Calculated properties

| formula | space group | case | method | remark | result | observed |
|---|---|---|---|---|---|---|
| Cd6SeTe5 | No. 25 | - | r2SCAN+rVV10 | - | calculated band gap 1.02 eV | - |
| iron chromium sulfide | No. 12 | external pressure of 3 GPa | r2SCAN-L | - | density of states within about 0.2 eV of the Fermi level 0.687 states/eV per atom | - |
| Ti3InN | Pm-3m | +4.5% uniaxial strain along [001], other dimensions held | GGA-PBEsol | - | energy relative to the unstrained cell 13.40 meV/atom; uniaxial stress, positive in tension 7.107 GPa | - |
| magnesium peroxide | No. 205 | - | DD-r2SCANH | - | calculated band gap 8.45 eV | MgO2 (Pa-3): optical gap = 4.41 eV (nanostructure, UV-Vis absorption) |
| lithium hexafluorosilicate | No. 162 | - | GGA-PBEsol | - | static dielectric constant 7.7 | - |
| NaLiSeO4 | I-4 | - | GGA-PBEsol | - | long-wavelength refractive index (mean over directions) 1.538; birefringence (extraordinary less ordinary index) 0.011 | - |
| Mg-Ni-Cu-Zn compound MgNiCuZn | No. 216 | external pressure of 5 GPa | r²SCAN | - | lattice constant a 5.842 Å; density 7.060 g/cm³; mean distance to the nearest neighbour 2.530 Å; shortest distance from Zn to its first shell of neighbours 2.530 Å; longest distance from Zn to its first shell of neighbours 2.530 Å; change in volume -3.888 % | - |
| Pd-Au-Sn compound PdAuSn | No. 216 | - | r²SCAN | without LO-TO splitting | highest zone-center phonon 160 cm⁻¹ | - |
| lithium lutetium ruthenium oxide (LiLu2RuO6) | No. 14 | - | HSE | - | mean distance from the Lu site to its 8 nearest neighbours 2.390 Å | - |
| HfTi2O | Cmmm | - | OFR2 | - | formation energy -1.52 eV per atom | - |
| strontium magnesium gold silicide (SrMgAuSi2) | No. 119 | - | PET-OMat-S (machine-learned potential) | - | volume 20.7 Å³ per atom | - |
| cesium gold arsenide (Cs2AuAs) | No. 63 | -1.5% (001) biaxial strain | GGA-PBEsol | doubtful | mean electronic relative permittivity 7.627; long-wavelength refractive index (mean over directions) 2.762 | - |
| copper germanium sulfide | No. 44 | - | HSE | doubtful | calculated band gap 0.64 eV | Cu2GeS3 (Cc): band gap = 1.65 eV (powder, 295 K, quantum-efficiency edge) |
| Mg-Ni-Zn compound MgNiZn | No. 74 | - | rSCAN | - | density of states within about 0.2 eV of the Fermi level 0.411 states/eV per atom | - |
| Li2MgSiSe4 | No. 121 | - | SCAN | - | volume 23.2 Å³ per atom | - |
| Cs2RbTlCl4 | I4/mmm | -2% uniaxial strain along [001] | r2SCAN0 | - | calculated band gap 5.92 eV | - |
| CaPtP | I41md | - | GGA-PBEsol | - | resistivity times mean free path, ρλ (in the basal plane) 16.66 10⁻¹⁶ Ω m²; resistivity times mean free path, ρλ (along c) 25.54 10⁻¹⁶ Ω m²; Poisson's ratio (Hill average) 0.325; longitudinal speed of sound in a polycrystal 4.664 km/s; transverse speed of sound in a polycrystal 2.374 km/s; elastic Debye temperature 296.1 K | - |
| LuCuO2 | R-3m | - | r²SCAN | - | formation energy -2.58 eV per atom | - |
| ordered Y2S2Te0.5Se0.5 | No. 12 | - | GGA-PBEsol | - | mean electronic relative permittivity 6.885; long-wavelength refractive index (mean over directions) 2.624 | - |
| NbTaMo4 | P3m1 | - | GGA-PBEsol | without LO-TO splitting | highest zone-center phonon 253 cm⁻¹ | - |
| strontium tin telluride (SrSnTe2) | No. 166 | - | evGW0@r2SCAN | - | calculated smallest direct gap 1.770 eV | - |
| potassium strontium rhodium hydride (KSrRhH6) | No. 216 | +3% (110) biaxial strain | RS-DDH | - | calculated smallest direct gap 5.511 eV | - |
| Cu-In compound Cu3In | No. 221 | lattice parameters set to Ag3In values | GGA-PBEsol | - | density of states within about 0.2 eV of the Fermi level 0.360 states/eV per atom; mean Fermi velocity 10.16 10⁵ m/s; Drude plasma energy (mean over directions) 7.913 eV; resistivity times mean free path, ρλ (mean over directions) 8.777 10⁻¹⁶ Ω m² | - |
| VIrO4 | Cmmm | - | r²SCAN | - | magnetic moment 0.11 μB per atom | - |